{"formula": "Cr3MnSe8", "sg": "R-3m, #166", "case": "-4.5% (0001) biaxial strain, out-of-plane dimension fixed", "xc": "rev-vdW-DF2", "net moment [μB/atom]": 0.76}
{"formula": "YGe2", "sg": "I41/amd", "case": "-2% biaxial strain in the (001) plane", "xc": "r2SCAN meta-GGA", "strain normal to the (001) plane [%]": 1.473}
{"formula": "Sc3Pd4Zn2", "sg": "C2/m, #12", "xc": "DFT (PBEsol)", "energy of formation [eV/atom]": -0.76}
{"formula": "MgZnGeSiAs4", "sg": "I-4, #82", "case": "+2.4% [110] uniaxial strain", "xc": "HSE06 hybrid DFT", "lattice constant c [Å]": 10.94, "density [g/cm³]": 4.363, "mean distance to the nearest neighbour [Å]": 2.421, "shortest distance from Si to its first shell of neighbours [Å]": 2.366, "longest distance from Si to its first shell of neighbours [Å]": 2.379, "mean transverse strain [%]": -0.676}
{"formula": "V2Sn3SSe9", "sg": "P3m1, #156", "xc": "r²SCAN+rVV10", "density of states within about 0.4 eV of the Fermi level [states/eV per atom]": 0.361, "spin polarisation near the Fermi level [%]": 69.89, "largest spin moment on one atom [μB]": 1.528}
{"formula": "C4H6O2", "sg": "P21/c, #14", "case": "at 1.5 gigapascals", "xc": "GW (G₀W₀@PBE)", "computed band gap [eV]": 8.36}
{"formula": "HfPd2In", "sg": "P4/mmm, #123", "xc": "DFT-LDA", "volume [Å³/atom]": 17.2}
{"formula": "SrGeH6", "sg": "Fm-3m, #225", "xc": "PBEsol+D3(BJ)-ATM", "static permittivity": 8.4}
{"formula": "W2TiSiC4", "sg": "P3m1", "xc": "optB86b-vdW", "volume [Å³/atom]": 12.3}
{"formula": "Mn3AuN", "sg": "P-4m2, #115", "xc": "DFT (PBEsol)", "lattice constant a [Å]": 3.916, "lattice constant c [Å]": 3.804, "density [g/cm³]": 10.70, "mean distance to the nearest neighbour [Å]": 2.081}
{"formula": "VPd6Au2", "sg": "C2/m, #12", "xc": "DFT (PBEsol)", "density of states within about 0.2 eV of the Fermi level [states/eV per atom]": 0.989, "spin polarisation near the Fermi level [%]": 28.86, "largest spin moment on one atom [μB]": 0.708}
{"formula": "LaInGeN2O2", "sg": "P3m1, #156", "xc": "MACE-MPA-0 (machine-learned potential)", "remark": "doubtful: the cell is unstable against strain in DFT", "shear modulus (Hill average) [GPa]": 11.47, "Young's modulus (Hill average) [GPa]": 33.19, "elastic constant C11 [GPa]": 123.6, "elastic constant C12 [GPa]": 102.3, "elastic constant C13 [GPa]": 74.28, "elastic constant C33 [GPa]": 200.2}
{"formula": "Pd2Cu3", "sg": "I4/mmm, #139", "xc": "BEEF-vdW", "volume [Å³/atom]": 13.7}
{"formula": "Co4Pd5", "sg": "I4/mmm", "xc": "DFT (PBEsol)", "volume [Å³/atom]": 12.9}
{"formula": "Co2CuSn4", "sg": "C2/m", "xc": "PET-OMat-S (machine-learned potential)", "remark": "without LO-TO splitting", "top optical phonon [cm-1]": 228}
{"formula": "Mn2B", "sg": "I4/mcm, #140", "xc": "r2SCAN meta-GGA", "volume [Å³/atom]": 8.6, "experiment": "volume 9.29 Å³/atom (diffraction)"}
{"formula": "CrSn2", "sg": "P6222, #180", "case": "-0.75% isotropic strain within the (0001) plane", "xc": "r²SCAN+SOC", "net moment [μB/atom]": 1.02}
{"formula": "Ga4SbAs3", "sg": "Cm, #8", "case": "+1.5% [001] uniaxial strain", "xc": "N12", "computed band gap [eV]": 0.00, "experiment": "GaAs0.75Sb0.25 (alloy, F-43m): band gap 1.08 eV (film, 300 K, photoemission)"}
{"formula": "CuCd2ScTe4", "sg": "I-42m, #121", "xc": "LAK", "remark": "doubtful: it includes the strain energy of another functional's geometry", "energy of formation [eV/atom]": -0.67}
{"formula": "LiLuF4", "sg": "I41/a", "xc": "DFT-LDA", "volume [Å³/atom]": 11.0}
{"formula": "NbMo2O6", "sg": "P42/mnm, #136", "case": "+3% isotropic strain within the (100) plane", "xc": "DFT-LDA", "density of states within about 0.4 eV of the Fermi level [states/eV per atom]": 0.384}
{"formula": "CrRuFe2", "sg": "P4/mmm", "case": "+2.4% uniaxial strain along [110]", "xc": "DFT-LDA", "remark": "doubtful", "net moment [μB/atom]": 0.32}
{"formula": "Be3Hg2Zn3S8", "sg": "P3m1, #156", "xc": "HSE06 hybrid DFT", "energy of formation [eV/atom]": -0.74}
{"formula": "FePt6Ag", "sg": "P4/mmm, #123", "xc": "EAM (force field)", "volume [Å³/atom]": 14.5}
{"formula": "Zr2IClBr4", "sg": "Cm", "xc": "HSE06+D3", "computed band gap [eV]": 1.08}
{"formula": "Cu6SnO8", "sg": "Fm-3m", "case": "at 3 GPa", "xc": "DFT (PBEsol)", "reflectance at 589 nm [%]": 26.62, "refractive index at 589 nm": 2.721, "extinction coefficient at 589 nm": 0.993, "refractive index at 193 nm": 1.390, "extinction coefficient at 193 nm": 1.094}
{"formula": "Cu2SiSe3", "sg": "Cc, #9", "case": "+2.25% (010) biaxial strain, out-of-plane dimension fixed", "xc": "B3LYP", "computed band gap [eV]": 1.53}
{"formula": "GaAlSTeSe", "sg": "P1, #1", "case": "P1-type order, 43% pairs of dissimilar atoms", "xc": "AM05", "remark": "doubtful: it includes the strain energy of another functional's geometry", "energy of formation [eV/atom]": -0.58}
{"formula": "UPt2Sn", "sg": "P63/mmc, #194", "case": "+2.4% (0001) biaxial strain, out-of-plane dimension fixed", "xc": "HSE06 hybrid DFT", "computed band gap [eV]": 0.00, "experiment": "unstrained UPt2Sn (ZrPt2Al type, P63/mmc): band gap 0 eV (a metal, no gap)"}
{"formula": "IrAlF6", "sg": "R-3", "xc": "PET-OMat-S (machine-learned potential)", "elastic constant C44 [GPa]": 65.81, "Poisson's ratio (Hill average)": 0.146, "longitudinal speed of sound in a polycrystal [km/s]": 3.989, "transverse speed of sound in a polycrystal [km/s]": 2.568, "elastic Debye temperature [K]": 366.1}
{"formula": "CaTiSeO6", "sg": "P-31c, #163", "xc": "DFT (PBEsol)", "energy of formation [eV/atom]": -2.15}
{"formula": "Ba2Ga3Al4Ge", "sg": "P-4m2, #115", "case": "+4.5% isotropic strain within the (001) plane", "xc": "HSE06 hybrid DFT", "density of states within about 0.2 eV of the Fermi level [states/eV per atom]": 0.256, "mean in-plane stress, positive in tension [GPa]": 4.058}